Calculated properties

Formula	Space group	System	experiment	Functional	Remark	Result
Hf₆PtSn	P-3, No. 147	biaxially strained by +4.5% in the (0001) plane	-	DFT (r2SCAN)	-	lattice constant a 8.066 Å; lattice constant c 9.156 Å; density 13.37 g/cm³; mean distance to the nearest neighbour 2.829 Å; shortest distance from Hf to its first shell of neighbours 2.761 Å; longest distance from Hf to its first shell of neighbours 3.619 Å
Cu₂FePd₈	C2/m, No. 12	biaxially strained by +2% in the (001) plane	-	DFT-PBEsol	-	lattice constant a 13.90 Å; lattice constant b 3.923 Å; lattice constant c 5.917 Å; density 11.06 g/cm³; mean distance to the nearest neighbour 2.624 Å; shortest distance from Fe to its first shell of neighbours 2.634 Å
CuPPt₅	P4/mmm, No. 123	biaxially strained by -1.5% in the (001) plane	-	DFT (r2SCAN)	-	lattice constant a 3.814 Å; lattice constant c 7.055 Å; density 17.31 g/cm³; mean distance to the nearest neighbour 2.498 Å; shortest distance from Cu to its first shell of neighbours 2.697 Å; longest distance from Cu to its first shell of neighbours 2.793 Å
CdMg₂Se₄Sn	C2/m, No. 12	biaxially strained by +1.5% in the (010) plane	-	hybrid DFT (HSE06)	-	lattice constant a 13.59 Å; lattice constant b 3.960 Å; lattice constant c 7.011 Å; density 5.322 g/cm³; mean distance to the nearest neighbour 2.796 Å; shortest distance from Se to its first shell of neighbours 2.741 Å
AlFeNa₂O₄	P2/m, No. 10	-	-	DFT (r2SCAN)	-	lattice constant a 5.109 Å; lattice constant b 2.945 Å; lattice constant c 5.551 Å; density 4.024 g/cm³; mean distance to the nearest neighbour 2.055 Å; β of the conventional cell 107.7 °
C₁₄H₈S₆	P2₁/c, No. 14	pressure: 3 GPa	C14H8S6 (P21/c): a = 7.829 Å (single crystal, 298.1 K, single-crystal X-ray diffraction, on the paper's own axes)	r2SCAN+D3(BJ)	-	lattice constant a 7.252 Å; lattice constant b 5.710 Å; lattice constant c 30.47 Å; density 1.967 g/cm³; mean distance to the nearest neighbour 1.276 Å; shortest distance from C to its first shell of neighbours 1.073 Å
Hf₃Pd	Pm-3n, No. 223	-	-	DFT (r2SCAN)	-	lattice constant a 5.396 Å; density 13.57 g/cm³; mean distance to the nearest neighbour 2.778 Å
As₂B₅PSb₂	I-4m2, No. 119	-	-	DFT (r2SCAN)	-	lattice constant a 3.474 Å; lattice constant c 24.76 Å; density 5.316 g/cm³; mean distance to the nearest neighbour 2.102 Å
PtTe	R-3m, No. 166	-	a = 3.953, c = 19.794 Å (single crystal, 200 K, single-crystal X-ray diffraction)	r2SCAN+D3(BJ)	-	lattice constant a 3.958 Å; lattice constant c 20.16 Å; density 11.76 g/cm³; mean distance to the nearest neighbour 2.597 Å; shortest distance from Te to its first shell of neighbours 2.597 Å; longest distance from Te to its first shell of neighbours 2.597 Å
MnNiPd	C2/m, No. 12	pressure: 2.5 GPa	-	DFT (r2SCAN)	-	lattice constant a 9.372 Å; lattice constant b 2.807 Å; lattice constant c 6.361 Å; density 9.252 g/cm³; mean distance to the nearest neighbour 2.523 Å; shortest distance from Mn to its first shell of neighbours 2.477 Å
Hg4ZnSeTe4	R3m	+0.5% uniaxial strain along [0001]	-	DFT (r2SCAN)	-	lattice constant a 4.526 Å; lattice constant c 55.84 Å; density 7.329 g/cm³; mean distance to the nearest neighbour 2.740 Å; shortest distance from Hg to its first shell of neighbours 2.672 Å; longest distance from Hg to its first shell of neighbours 2.847 Å
Ni3Al	Cmmm	-	Ni3Al (Pm-3m): density 7.5 g/cm³	DFT-PBEsol	-	lattice constant a 5.112 Å; lattice constant c 2.689 Å; density 7.696 g/cm³; mean distance to the nearest neighbour 2.446 Å
CdHg₂Te₄Zn	I-4, No. 82	biaxially strained by +1.6% in the (001) plane	-	hybrid DFT (HSE06)	-	lattice constant a 6.556 Å; lattice constant c 12.66 Å; density 6.647 g/cm³; mean distance to the nearest neighbour 2.747 Å; shortest distance from Cd to its first shell of neighbours 2.845 Å; longest distance from Cd to its first shell of neighbours 2.845 Å
Ir7RhNi2	P3m1	+3% uniaxial strain along [0001]	-	DFT (r2SCAN)	-	lattice constant a 2.688 Å; lattice constant c 21.96 Å; density 18.92 g/cm³; mean distance to the nearest neighbour 2.643 Å; shortest distance from Ni to its first shell of neighbours 2.592 Å; longest distance from Ni to its first shell of neighbours 2.688 Å
Al₄CuGe₂Sc	R-3m, No. 166	-	-	DFT (r2SCAN)	-	lattice constant a 4.078 Å; lattice constant c 29.71 Å; density 4.212 g/cm³; mean distance to the nearest neighbour 2.517 Å; shortest distance from Al to its first shell of neighbours 2.434 Å; longest distance from Al to its first shell of neighbours 2.909 Å
Co₂Fe₉Mo₃	Amm2, No. 38	pressure: 5 GPa	-	DFT (r2SCAN)	doubtful	lattice constant a 4.106 Å; lattice constant b 4.105 Å; lattice constant c 20.17 Å; density 8.872 g/cm³; mean distance to the nearest neighbour 2.491 Å; shortest distance from Mo to its first shell of neighbours 2.499 Å
La₂NaO₆Ta	P2₁/c, No. 14	-	-	hybrid DFT (HSE06)	-	lattice constant a 5.682 Å; lattice constant b 5.973 Å; lattice constant c 9.900 Å; density 6.897 g/cm³; mean distance to the nearest neighbour 2.097 Å; β of the conventional cell 124.1 °
B₄CCl₆O	R3m, No. 160	-	a = 11.15, c = 7.586 Å (292 K, diffraction)	HSE06+D3	-	lattice constant a 11.22 Å; lattice constant c 7.609 Å; density 1.705 g/cm³; mean distance to the nearest neighbour 1.613 Å; shortest distance from C to its first shell of neighbours 1.132 Å; longest distance from C to its first shell of neighbours 1.132 Å
La5Y3Sb8	R-3m	+1.5% biaxial strain in the (0001) plane	-	DFT (r2SCAN)	-	lattice constant a 9.237 Å; lattice constant c 21.96 Å; density 5.942 g/cm³; mean distance to the nearest neighbour 3.207 Å; shortest distance from La to its first shell of neighbours 3.233 Å; longest distance from La to its first shell of neighbours 3.290 Å
Ba₃Lu₂O₆	I4/mmm, No. 139	-	-	DFT (r2SCAN)	-	lattice constant a 4.307 Å; lattice constant c 21.43 Å; density 7.165 g/cm³; mean distance to the nearest neighbour 2.269 Å
Pd₃Si₄Y₂Zn	P-4m2, No. 115	-	-	DFT (r2SCAN)	-	lattice constant a 4.088 Å; lattice constant c 10.20 Å; density 6.569 g/cm³; mean distance to the nearest neighbour 2.557 Å; shortest distance from Y to its first shell of neighbours 3.100 Å; longest distance from Y to its first shell of neighbours 3.269 Å
K2NiF4-type MoO₄Sr₂	-	uniaxial strain ε = +1% along [001]	unstrained MoO4Sr2 (K2MgF4 type, I4/mmm): a = 3.92, c = 12.84 Å	DFT (r2SCAN)	-	lattice constant a 3.890 Å; lattice constant c 13.09 Å; density 5.619 g/cm³; mean distance to the nearest neighbour 2.145 Å; shortest distance from Mo to its first shell of neighbours 1.945 Å; longest distance from Mo to its first shell of neighbours 2.129 Å
Mn2SnGe	I4mm	-	-	DFT (r2SCAN)	-	lattice constant a 2.876 Å; lattice constant c 14.41 Å; density 8.396 g/cm³; mean distance to the nearest neighbour 2.510 Å; shortest distance from Mn to its first shell of neighbours 2.453 Å; longest distance from Mn to its first shell of neighbours 2.876 Å
Ag₂SiTe₃	Imm2, No. 44	uniaxial strain ε = +1.5% along [100]	-	DFT (r2SCAN)	-	lattice constant a 4.432 Å; lattice constant b 13.08 Å; lattice constant c 6.335 Å; density 5.669 g/cm³; mean distance to the nearest neighbour 2.614 Å; shortest distance from Te to its first shell of neighbours 2.498 Å
As₂S₂Se	R3m, No. 160	biaxially strained by +1% in the (0001) plane	-	HSE06+D3	-	lattice constant a 3.672 Å; lattice constant c 27.33 Å; density 4.572 g/cm³; mean distance to the nearest neighbour 2.561 Å; shortest distance from Se to its first shell of neighbours 2.578 Å; longest distance from Se to its first shell of neighbours 2.578 Å
AlInN₅Sc₃	R3m, No. 160	-	-	DFT (r2SCAN)	-	lattice constant a 3.162 Å; lattice constant c 38.36 Å; density 5.199 g/cm³; mean distance to the nearest neighbour 2.210 Å
hafnium diarsenide	Pnma, No. 62	-	a = 6.768, b = 3.672, c = 8.934 Å (powder X-ray diffraction, on the paper's own axes)	DFT (r2SCAN)	-	lattice constant a 6.796 Å; lattice constant b 3.689 Å; lattice constant c 8.961 Å; density 9.707 g/cm³; mean distance to the nearest neighbour 2.702 Å
Ni₂Si₃SnSr₂	Cm, No. 8	uniaxial strain ε = -0.75% along [100]	-	DFT (r2SCAN)	-	lattice constant a 8.765 Å; lattice constant b 8.344 Å; lattice constant c 8.875 Å; density 5.233 g/cm³; mean distance to the nearest neighbour 2.572 Å; shortest distance from Sr to its first shell of neighbours 3.125 Å
F₆LiPtRb	P312, No. 149	-	-	DFT (r2SCAN)	-	lattice constant a 5.246 Å; lattice constant c 6.219 Å; density 4.498 g/cm³; mean distance to the nearest neighbour 2.050 Å
HgS₂Se₃Zn₄	R3m, No. 160	-	-	hybrid DFT (HSE06)	-	lattice constant a 4.019 Å; lattice constant c 49.35 Å; density 5.508 g/cm³; mean distance to the nearest neighbour 2.421 Å; shortest distance from Zn to its first shell of neighbours 2.341 Å; longest distance from Zn to its first shell of neighbours 2.468 Å
C6H16ClIN2Zn	C2/c	-	-	r2SCAN+D3(BJ)	-	lattice constant a 22.76 Å; lattice constant b 7.193 Å; lattice constant c 14.90 Å; density 2.004 g/cm³; mean distance to the nearest neighbour 1.251 Å; β of the conventional cell 110.9 °
Co₃MoTi₄	P4/mmm, No. 123	-	-	DFT (r2SCAN)	-	lattice constant a 3.037 Å; lattice constant c 11.82 Å; density 7.073 g/cm³; mean distance to the nearest neighbour 2.587 Å